Calculated properties

## ZrTe2 [P-3m1]
PBE+D3(BJ) results
volume: 28.4 Å³ per atom

## ScCrFeCoO6 [R3]
r²SCAN results
volume: 9.9 Å³ per atom

## FeNiSn2 [P6/mmm]
GGA-PBE results
volume: 18.0 Å³ per atom

## L12 MnNi3
GGA-PBE results
volume: 11.3 Å³ per atom
expt.: volume = 11.60 Å³/atom (diffraction)

## Ga6PN2As3 [P31m]
GGA-PBE results
volume: 18.7 Å³ per atom

## CaZnBiF [P4/nmm]
PET-MAD-S 1.6 (machine-learned potential) results
volume: 21.0 Å³ per atom

## ordered Mg0.5Zn0.5O [R3m]
r2SCAN+D3(BJ)-ATM results
volume: 11.7 Å³ per atom

## SnS [Pnma]
GGA-PBEsol results
volume: 23.5 Å³ per atom
expt.: volume = 24.19 Å³/atom (diffraction)

## HfNbZrTiO8 [Pm]
MACE-MPA-0 (machine-learned potential) results
volume: 11.3 Å³ per atom

## ZrNb2N3 [Amm2]
PET-MAD-S 1.6 (machine-learned potential) results
volume: 11.4 Å³ per atom

## NiCuAl2 [P4/mmm]
LDA results
volume: 11.8 Å³ per atom

## CsRb3Na2O6 [Pmm2]
GGA-PBEsol results
volume: 20.2 Å³ per atom

## Li3Ag [Fm-3m]
GGA-PBE results
volume: 16.3 Å³ per atom

## ordered GaTe0.5Se0.5 [P-6m2]
PBE+D3(BJ) results
volume: 27.3 Å³ per atom

## Cd4Te3S [P-43m]
RPBE results
volume: 35.0 Å³ per atom

## ordered Hg0.75Zn0.25Se0.5S0.5 [Pm]
LDA results
volume: 24.8 Å³ per atom